DFT results

Formula	Symmetry	System	experiment	Functional	Mean atomic volume [Å³ per atom]
MgCoO2	R-3m	at 4 GPa	-	SevenNet-l3i5 (machine-learned potential)	9.4
rock-salt TiN	-	at a pressure of 3 GPa	TiN (Fm-3m) at ambient pressure: volume = 9.51 Å³/atom (diffraction)	LDA	9.0
TiPtSi	Pnma, #62	under biaxial strain of -2.4% in the (100) plane	-	MACE-MPA-0 (machine-learned potential)	14.7
HgMg3S3Se	P3m1	-	-	PBEsol	24.1